First-principles data

In experiments on Ba2CoWO6 (Fm-3m), the volume is 13.33 Å³/atom (diffraction).
Q: What does PBEsol give for double perovskite Ba₂CoWO₆?
A: The average volume per atom is 13 Å^3/atom.